{"compound": "Ni4CaSi6", "space_group": "I-42m, no. 121", "system": "Sb(Si) defect (8-fold site), substituted fraction x = 1/18", "method": "HSE06", "substitution energy [eV]": 0.81}
{"compound": "Pt2GeSi", "space_group": "Pmc21", "method": "PBEsol", "density of states within about 0.4 eV of the Fermi level [states/eV per atom]": 0.261}
{"compound": "(0 0 1)-oriented Ni2HfTe3 surface", "space_group": "C2/m, no. 12", "system": "21.3 Å slab", "method": "LDA", "work function [eV]": 4.73}
{"compound": "Sc4Ir2Pt", "space_group": "R-3m", "system": "neutral Sc vacancy (13-fold site), 28-atom cell", "method": "r2SCAN", "mean outward shift of the defect site's first shell of neighbours [Å]": -0.047, "largest shift of a host atom [Å]": 0.206}
{"compound": "(1 1 0)-oriented chalcopyrite Ga0.5Al0.5As surface", "system": "18.0 Å slab", "method": "HISS+SOC", "remark": "doubtful: it includes the strain energy of another functional's geometry", "surface energy [J/m2]": 0.84}
{"compound": "Cu4Ag", "space_group": "P4/mmm, no. 123", "method": "r2SCAN+SOC", "remark": "doubtful: it includes the strain energy of another functional's geometry", "formation energy [eV/atom]": 0.07}
{"compound": "Zn4Ag4Ba", "space_group": "I4/m, no. 87", "method": "HSE06", "remark": "doubtful: it includes the strain energy of another functional's geometry", "formation energy [eV/atom]": -0.10}
{"compound": "AlRu4Ti3", "space_group": "Pmmm, no. 47", "system": "Pt(Ru) defect (next to 4 Al and 4 Ti), substituted fraction x = 1/16", "method": "HSE06", "density of states within about 0.4 eV of the Fermi level [states/eV per atom]": 0.175}
{"compound": "Ti2ScLiO6", "space_group": "R3, no. 146", "system": "V(Li)^× defect, cell size N_atoms = 40", "method": "r2SCAN", "mean outward shift of the defect site's first shell of neighbours [Å]": 0.094, "largest shift of a host atom [Å]": 0.122}
{"compound": "(0001)-oriented Al2Ga2Rh3 surface", "space_group": "R-3m, no. 166", "system": "13.5 Å slab", "method": "GAM", "remark": "doubtful", "work function [eV]": 4.38}
{"compound": "AlGa2Pd2", "space_group": "P-3m1, no. 164", "method": "rev-vdW-DF2", "density of states within about 0.2 eV of the Fermi level [states/eV per atom]": 0.248}
{"compound": "(11-20)-oriented Bi6AgPt surface", "space_group": "R-3, no. 148", "system": "3.5 Å slab", "method": "PBEsol", "mean distance to the nearest neighbour [Å]": 2.803, "distance between the film's outermost nuclei [Å]": 2.447, "shortest distance between two atoms [Å]": 2.704}
{"compound": "NbTaGe", "space_group": "Pnma, no. 62", "system": "As(Ge) defect, substituted fraction x = 1/8", "method": "HSE06", "density of states within about 0.4 eV of the Fermi level [states/eV per atom]": 0.321}
{"compound": "KHS", "space_group": "R3m, no. 160", "method": "r2SCAN+rVV10", "calculated smallest direct gap [eV]": 3.727}
{"compound": "In2MgGeN4", "space_group": "I-42m, no. 121", "method": "LDA", "calculated widest gap near the Fermi level [eV]": 0.896, "calculated gap between filled and empty levels [eV]": 0.896}
{"compound": "MgPtAgGa", "space_group": "F-43m", "system": "(110) surface, 4.5 Å film", "method": "r2SCAN", "surface energy [J/m2]": 0.88}
{"compound": "Cr2La2C3", "space_group": "C2/m, no. 12", "system": "Fe(Cr) defect, substituted fraction x = 1/8", "method": "PBEsol", "density of states within about 0.4 eV of the Fermi level [states/eV per atom]": 0.696}
{"compound": "(0 1 0)-oriented Cu3NiCo3 surface", "space_group": "Imm2, no. 44", "system": "8.7 Å slab", "method": "PBEsol", "mean distance to the nearest neighbour [Å]": 2.417, "distance between the film's outermost nuclei [Å]": 7.040, "shortest distance between two atoms [Å]": 2.308}
{"compound": "anti-ThCr2Si2-type BiLa2O2", "method": "MS1", "density of states within about 0.4 eV of the Fermi level [states/eV per atom]": 0.164}
{"compound": "AlB2P2As", "space_group": "I-4m2", "system": "(100) surface, 8.6 Å film", "method": "r2SCAN", "mean distance to the nearest neighbour [Å]": 2.055, "distance between the film's outermost nuclei [Å]": 7.485, "shortest distance between two atoms [Å]": 1.903}
{"compound": "Au5CuSn6", "space_group": "P-31m", "method": "LDA", "density of states within about 0.4 eV of the Fermi level [states/eV per atom]": 0.346}
{"compound": "(10-10)-oriented Zr2Si surface", "space_group": "P-62m, no. 189", "system": "6.3 Å slab", "method": "HSE06", "density of states within about 0.2 eV of the Fermi level [states/eV per atom]": 1.075}
{"compound": "Cr", "space_group": "Im-3m", "method": "v2-sregTM", "density of states within about 0.4 eV of the Fermi level [states/eV per atom]": 0.753}
{"compound": "Fr5RbH2Cl4", "space_group": "Cm", "system": "close pair", "method": "PBEsol", "interaction energy of the pair (negative for attraction) [eV]": -0.018}
{"compound": "Sn2Pd4Ca3", "space_group": "C2/m, no. 12", "method": "SevenNet-l3i5 (machine-learned potential)", "remark": "without LO-TO splitting", "highest zone-center phonon frequency [cm-1]": 195}
{"compound": "Sn2Pb3S2Se3", "space_group": "R3m, no. 160", "method": "MS0", "remark": "doubtful: it includes the strain energy of another functional's geometry", "formation energy [eV/atom]": -0.43}
{"compound": "MgCu2SiS4", "space_group": "Pmn21", "system": "Pd substituting for Si, 1 in 4", "method": "HSE06", "calculated widest gap near the Fermi level [eV]": 1.831, "calculated gap between filled and empty levels [eV]": 0.643, "measured": "undoped MgCu2SiS4 (Pmn21): band gap 3.2 eV (powder, UV/Vis/NIR diffuse reflectance)"}
{"compound": "MgCa2PAs", "space_group": "Cmc21, no. 36", "method": "WC", "remark": "doubtful: it includes the strain energy of another functional's geometry", "formation energy [eV/atom]": -1.09}
{"compound": "PbCdSn2SeS3", "space_group": "Cm", "method": "PBEsol", "shear modulus (Hill average) [GPa]": 24.95, "Young's modulus (Hill average) [GPa]": 65.60, "highest zone-centre vibration of the computed cell [cm⁻¹]": 227.1, "Poisson's ratio (Hill average)": 0.315, "longitudinal speed of sound in a polycrystal [km/s]": 3.817, "transverse speed of sound in a polycrystal [km/s]": 1.985}
{"compound": "W6Mo", "space_group": "Fmmm", "system": "Ta substituting for Mo, 25% Ta", "method": "r2SCAN", "density of states within about 0.4 eV of the Fermi level [states/eV per atom]": 0.415}
{"compound": "(1 0 0)-oriented CrW3B4 surface", "space_group": "Imm2, no. 44", "system": "4.6 Å slab", "method": "PBEsol", "density of states within about 0.2 eV of the Fermi level [states/eV per atom]": 0.666, "spin polarisation near the Fermi level [%]": 1.28, "largest spin moment on one atom [μB]": 1.004}
{"compound": "ordered Hf0.75Ti0.25Ir3", "space_group": "P4/mmm, no. 123", "system": "C(i)^× defect, 32-atom cell, μi = μi(pure element)", "method": "r2SCAN+SOC", "remark": "doubtful: it includes the strain energy of another functional's geometry", "formation energy [eV]": 0.36}